Calculated properties

Q: What does PBEsol give for Al2GaN3 (I4/mmm, #139) ((001) biaxial strain, ε = -0.8%)?
A: The calculated electronic band gap is 2.5 eV.
Experiment gives Al2GaN3 (alloy, P63mc) a band gap of 4.87 eV (film, optical transmittance and reflectance).

Task: estimate the PET-OMAD-S (machine-learned potential) result for Bi2O2Se (I4/mmm, #139) (remark: without LO-TO splitting).
Answer: highest-frequency Γ mode without LO–TO splitting 409 cm^-1

Q: What does r2SCAN+rVV10 give for Tl3Ca3SeS2Cl3 (Cm, #8) (uniaxially strained by +2% along [100])?
A: The min. optical phonon freq. at Γ (imag. as negative) is 41.70 cm^-1.

Q: What does PBEsol give for Cu3TaS3Se (R3m)?
A: The directional harmonic mean hole mass ⟨1/m_h*⟩⁻¹ is 0.684 m0, the Voigt–Reuss–Hill shear modulus is 27.50 GPa, the E_VRH is 68.33 GPa, the C11 is 77.05 GPa and the C12 is 22.57 GPa.

Q: What does HSE06+D3(BJ) give for Ti3S2Se4 (P3m1) (on the lattice of Zr3S2Se4)?
A: The calculated minimum direct band gap is 0.835 eV.

Task: estimate the r²SCAN result for Y2La2O4TeSe (Amm2, #38).
Answer: orientationally averaged electronic relative permittivity ε_r,∞ 5.912 and polarization-averaged long-wavelength refractive index 2.431

Q: What does SevenNet-l3i5 (machine-learned potential) give for HgZn5O6 (C2/m, #12)?
A: The E_f is -1.0 eV per atom.

Q: What does r²SCAN give for Ga2NP (R3m, #160) ((0001) biaxial strain, ε = -3%) (remark: without LO-TO splitting)?
A: The highest-frequency Γ mode without LO–TO splitting is 649 cm^-1.

Q: What does vdW-DF-cx give for L12 Pd3Fe?
A: The min. optical phonon freq. at Γ (imag. as negative) is 146.7 cm^-1.

Q: What does PBEsol give for Cr2YGeSi (I4mm, #107) (remark: not the ground state)?
A: The V/N is 16 Å³/atom.

Q: What does HSE06 give for Al2GaScN4 (P-42m, #111) (uniaxially strained by -1.5% along [001])?
A: The calculated electronic band gap is 4.3 eV.

Task: estimate the evGW0@r2SCAN result for InScK2O4 (P2/m, #10).
Answer: calculated minimum direct band gap 5.285 eV